orthorhombic cesium permanganate (No. 62) | hybrid DFT (HSE06) | volume 20 Å³ per atom [experimental value: volume = 19.32 Å³/atom (diffraction)]
orthorhombic Mg₂LaPt (No. 63) | DFT-PBEsol | lowest q = 0 optical phonon frequency ν_opt (minus sign if imaginary) 59.52 cm-1
trigonal ZrSn₃S₇Te (No. 156) | rVV10 | D(E) averaged from about 0.4 eV below to about 0.4 eV above EF 0.241 states/eV per atom
triclinic Y₆NiBr₁₀ (No. 2), Te-on-Br substitution (Te_{Br}) (site 4 of 5), 1 in 20 | hybrid DFT (HSE06) | calculated widest gap in the density of states around EF 0.660 eV | calculated HOMO-LUMO gap 0.660 eV | net spin magnetisation per cell 1 μ_B | maximum site-projected spin moment 0.152 μ_B
monoclinic K₂YSbS₄ (No. 10), neutral vacant K site (Va_{K}) (site 1 of 2), 32-atom cell, from the pure elements | r2SCAN+D3(BJ) | formation energy 3.1 eV
LaSc2BiO6 (Pmm2), Pb substituting for Bi, 1 in 4 | DFT (r2SCAN) | substitution energy 1.5 eV
Hf3ZrS2Se6 (P1), neutral Se vacancy (site 4 of 4), 36-atom cell, from the pure elements | HSE06+D3(BJ) (remark: doubtful: it includes the strain energy of another functional's geometry) | formation energy 4.0 eV
indium(III) antimonide, Gd-on-In substitution (Gd_{In}), 25% Gd | DFT-PBEsol | net spin magnetisation per cell 7 μ_B | maximum site-projected spin moment 7.001 μ_B
orthorhombic Nb₅Ir₇ (No. 25), neutral vacant Ir site (Va_{Ir}) (site 3 of 5), 24-atom cell, Ir-rich | hybrid DFT (HSE06) (remark: doubtful: it includes the strain energy of another functional's geometry) | formation energy 2.9 eV
orthorhombic HfZn₂Ga₂ (110) surface (No. 63), 7.6 Å film | r2SCAN+rVV10+SOC (remark: doubtful) | D(E) averaged from about 0.2 eV below to about 0.2 eV above EF 0.297 states/eV per atom
hexagonal SrZnSi (112̄0) surface (No. 194), 8.5 Å film | hybrid DFT (HSE06) | calculated minimum direct energy gap 0.838 eV
tetragonal BaAu₂GaGe (No. 119) | SevenNet-0 (machine-learned potential) | bulk modulus 64 GPa
CoMnVS4 (Cm) | DFT-PBEsol | ΔEf -0.8 eV per atom
monoclinic V₆BC₃ (No. 12) | MACE-MPA-0 (machine-learned potential) | speed of sound (shear waves, polycrystal) 4.188 km s⁻¹ | Debye temperature (elastic) 650.4 K
tetragonal Nb₇Au (No. 123), neutral vacant Au site (Va_{Au}), 32-atom cell | DFT (r2SCAN) | D(E) averaged from about 0.4 eV below to about 0.4 eV above EF 0.931 states/eV per atom
rhombohedral YRuCo₂Ga₄ (101̄0) surface (No. 166), 3.5 Å film | DFT (LDA) (remark: doubtful: it includes the strain energy of another functional's geometry) | surface energy σ 2.0 J/m²